Computed values

r2SCAN+rVV10 run on Pd4Pt2Au3Bi (space group I4/mmm), (116) slab finished: γ_surf = 1.55 J m-2
r2SCAN run on Ba4PbZn2Ge3O14 (space group P21), element: O finished: energy to create one oxygen vacancy on a crystal facet = 1.34 eV
r2SCAN+U run on Cs2CrO4 (space group C2/m) finished: B_0 = 23 GPa
HSE06 run on Bi2Te3 (space group Fddd) finished: calculated minimum direct band gap = 0.52 eV; vs measured: Bi2Te3 (R-3m): smallest direct gap = 0.18 eV
r2SCAN+rVV10 run on Sc11Te12Se6 (space group C2/m), (001) slab finished: WF = 6.63 eV
r2SCANh run on Ag16Cd7PdGe8S32 (space group P1) finished: crystal density = 4.81 g/cm3
r2SCAN run on Pb2HfO4 (space group Aea2) finished: ΔE_f = -2.24 eV/atom
r2SCANh run on Mg8Nb7O24(HCO3) (space group Pm) finished: calculated E_gap = 4.24 eV
r2SCAN run on SrLa8Zr7N16 (space group R-3m) finished: ΔE_f = -1.66 eV/atom
r2SCAN+rVV10 run on Tb6PtI10 (space group P-1) finished: ΔE_f = -1.52 eV/atom
r2SCAN run on HfZr3Sn4O12 (space group Pc) finished: V/N = 14.2 Å³/atom
r2SCAN+rVV10 run on B-type Y2O3 finished: V/N = 13.6 Å³/atom; vs measured: Y2O3 (Ia-3): volume = 14.81 Å³/atom (diffraction)
r2SCAN run on ZrTeO4 (space group P21/c) finished: ΔE_f = -2.37 eV/atom
HSE06 run on Gd2Ge2O7 (space group Fd-3m) finished: ΔE_f = -2.62 eV/atom
r2SCAN run on SrLaAl2O5F (space group Cmcm) finished: magnetic moment per atom = 0.00 μ_B/atom
HSE06+D3 run on RbW2O4F5 (space group P2/c) finished: ΔE_f = -2.52 eV/atom